Calculated properties

Compound, Symmetry, System, Functional, Remark, Result, expt.
HfTaNb2C2, "P3m1, no. 156", -, DFT-HSE06, -, density of states N(E) averaged over approximately E_F ± 0.2 eV 0.491 states/eV per atom, -
RuAu3, "P-6m2, no. 187", -, DFT-PBEsol, -, density of states N(E) averaged over approximately E_F ± 0.2 eV 0.809 states/eV per atom; average band velocity magnitude at E_F 4.392 10⁵ m/s; spin polarization near the Fermi level 14.97 %; largest local magnetic moment (spin contribution) 0.964 μ_B, -
NiAs-type SnCu, P63/mmc, -, DFT (LDA), -, density of states N(E) averaged over approximately E_F ± 0.2 eV 0.318 states/eV per atom; average band velocity magnitude at E_F 11.81 10⁵ m/s, -
WAu, "Cmme, no. 67", -, DFT-r2SCAN, -, density of states N(E) averaged over approximately E_F ± 0.2 eV 0.533 states/eV per atom; average band velocity magnitude at E_F 5.244 10⁵ m/s, -
MnNi3Ga2, P-3m1, -1.5% biaxial strain in the (0001) plane, DFT-PBEsol, -, density of states N(E) averaged over approximately E_F ± 0.2 eV 0.579 states/eV per atom; spin polarization near the Fermi level -24.82 %; largest local magnetic moment (spin contribution) 3.202 μ_B; E_strained − E_unstrained 6.478 meV atom⁻¹; ⟨σ_∥⟩ (tension positive) -6.029 GPa, -
Ni2B, I4/mcm, at 8 GPa, HSE12s, -, density of states N(E) averaged over approximately E_F ± 0.2 eV 0.355 states/eV per atom, -
Ta2PtPd, "Cmmm, no. 65", +1.5% biaxial strain parallel to (001), WC, -, density of states N(E) averaged over approximately E_F ± 0.2 eV 0.644 states/eV per atom; average band velocity magnitude at E_F 5.386 10⁵ m/s, -
CdSnSe2, "P4/mmm, no. 123", -, LDA (VWN), -, density of states N(E) averaged over approximately E_F ± 0.2 eV 0.206 states/eV per atom, -
In2AsSb, R-3m, -, DFT-r2SCAN, -, density of states N(E) averaged over approximately E_F ± 0.2 eV 0.511 states/eV per atom; average band velocity magnitude at E_F 7.909 10⁵ m/s; G_H 25.00 GPa; Hill-averaged Young's modulus 66.18 GPa; single-crystal elastic constant C11 95.02 GPa; single-crystal elastic constant C12 45.00 GPa, -
MnCo2Ga3, "P4/mmm, no. 123", -3.6% biaxial strain parallel to (110), DFT-r2SCAN, -, density of states N(E) averaged over approximately E_F ± 0.2 eV 0.361 states/eV per atom; spin polarization near the Fermi level -14.29 %; largest local magnetic moment (spin contribution) 3.043 μ_B; E_strained − E_unstrained 29.24 meV atom⁻¹; ⟨σ_∥⟩ (tension positive) -11.40 GPa, -
A15 Nb3Ir, -, "+1% biaxial strain parallel to (001), zero out-of-plane strain", r2SCAN+SOC, -, density of states N(E) averaged over approximately E_F ± 0.2 eV 0.565 states/eV per atom; E_strained − E_unstrained 5.895 meV atom⁻¹; ⟨σ_∥⟩ (tension positive) 5.452 GPa, -
ordered Hf0.5Zr0.5SeTe, "P-3m1, no. 164", -, HSE06+D3(BJ), -, density of states N(E) averaged over approximately E_F ± 0.2 eV 0.176 states/eV per atom; G_H 29.82 GPa; Hill-averaged Young's modulus 71.09 GPa; single-crystal elastic constant C11 99.46 GPa; single-crystal elastic constant C12 16.57 GPa; single-crystal elastic constant C13 14.36 GPa, -
Y4Ga2Al, R-3m, -, DFT-PBEsol, -, density of states N(E) averaged over approximately E_F ± 0.2 eV 0.880 states/eV per atom; G_H 20.61 GPa; Hill-averaged Young's modulus 55.32 GPa; single-crystal elastic constant C11 92.77 GPa; single-crystal elastic constant C12 55.29 GPa; single-crystal elastic constant C13 30.50 GPa, -
Ba2TiMnSe6, P-3m1, "+2.25% biaxial strain in the (0001) plane, other dimensions held", DFT-HSE06, not the ground state, density of states N(E) averaged over approximately E_F ± 0.2 eV 0.086 states/eV per atom; spin polarization near the Fermi level 89.26 %; largest local magnetic moment (spin contribution) 3.716 μ_B; E_strained − E_unstrained 6.932 meV atom⁻¹; ⟨σ_∥⟩ (tension positive) 1.825 GPa, -
LaAgInGa2, "Imm2, no. 44", -, MS0, -, density of states N(E) averaged over approximately E_F ± 0.2 eV 0.280 states/eV per atom, -
Fe2CoGe, "P4/mmm, no. 123", -, DFT-r2SCAN, -, density of states N(E) averaged over approximately E_F ± 0.2 eV 0.639 states/eV per atom; average band velocity magnitude at E_F 4.255 10⁵ m/s; spin polarization near the Fermi level -44.91 %; largest local magnetic moment (spin contribution) 2.896 μ_B, -
nickel monosilicide, "Pmmn, no. 59", -, DFT-r2SCAN, -, density of states N(E) averaged over approximately E_F ± 0.2 eV 0.214 states/eV per atom; average band velocity magnitude at E_F 4.637 10⁵ m/s; Drude plasma energy ħω_p averaged over directions 3.820 eV; direction-averaged resistivity scaling figure of merit (ρ_0λ) 19.86 10⁻¹⁶ Ω m², NiSi (Pnma): plasma energy = 3.8 eV (Drude fit to optical constants)
Na2HgBi, "Cmcm, no. 63", -, DFT-r2SCAN, doubtful, density of states N(E) averaged over approximately E_F ± 0.2 eV 0.290 states/eV per atom, -
Ta3Ru, "P4/mmm, no. 123", -, DFT-r2SCAN, -, density of states N(E) averaged over approximately E_F ± 0.2 eV 0.374 states/eV per atom; average band velocity magnitude at E_F 6.191 10⁵ m/s, -
Mo6RhAl, "Pm-3, no. 200", -, DFT-PBEsol, "doubtful: the average over energy may be far from the value at the Fermi level itself, and can even change the other way", density of states N(E) averaged over approximately E_F ± 0.2 eV 0.979 states/eV per atom, -
Sr2IrRuFe2Pb4, "C222, no. 21", -, LDA+SOC, -, density of states N(E) averaged over approximately E_F ± 0.2 eV 1.083 states/eV per atom; largest local magnetic moment (spin contribution) 2.251 μ_B; largest orbital moment magnitude on any atom 0.104 μ_B, -
CaAlNi4, "F-43m, no. 216", using the CaMgNi4 cell parameters, HSEsol, -, density of states N(E) averaged over approximately E_F ± 0.2 eV 0.462 states/eV per atom, -
W2O2IBr3, P1, -, DFT (LDA), -, density of states N(E) averaged over approximately E_F ± 0.2 eV 0.279 states/eV per atom, -
Ge3Pb2C3, Fmm2, -, TASK, -, density of states N(E) averaged over approximately E_F ± 0.2 eV 0.011 states/eV per atom, -
Pd2PtAu, "P4/mmm, no. 123", -, PBEsol+SOC, -, density of states N(E) averaged over approximately E_F ± 0.2 eV 1.351 states/eV per atom; average band velocity magnitude at E_F 2.679 10⁵ m/s, -
yttrium disilicide, "P6/mmm, no. 191", uniaxially strained by +1.2% along [1-100], SCAN+rVV10, -, density of states N(E) averaged over approximately E_F ± 0.2 eV 0.531 states/eV per atom; average band velocity magnitude at E_F 7.351 10⁵ m/s; tension-positive uniaxial stress -2.515 GPa, -
AgCuHgPbTe4, "I-4, no. 82", using the AgCuHgGeTe4 cell parameters, DFT-r2SCAN, -, density of states N(E) averaged over approximately E_F ± 0.2 eV 0.176 states/eV per atom, -
MoPd5, "P-62m, no. 189", -, r2SCAN+SOC, -, density of states N(E) averaged over approximately E_F ± 0.2 eV 0.928 states/eV per atom, -
CaAu2AgZn2, "P-3m1, no. 164", -, rSCAN, -, density of states N(E) averaged over approximately E_F ± 0.2 eV 0.322 states/eV per atom, -
SnSeTe, "P-3m1, no. 164", -, DFT-HSE06, -, density of states N(E) averaged over approximately E_F ± 0.2 eV 0.381 states/eV per atom, -
Sc2SiTe, "R-3m, no. 166", +1% biaxial strain parallel to (10-10), WC, -, density of states N(E) averaged over approximately E_F ± 0.2 eV 0.212 states/eV per atom; average band velocity magnitude at E_F 5.424 10⁵ m/s, -
In2BBi3, Cm, -, optB88-vdW, -, density of states N(E) averaged over approximately E_F ± 0.2 eV 0.518 states/eV per atom, -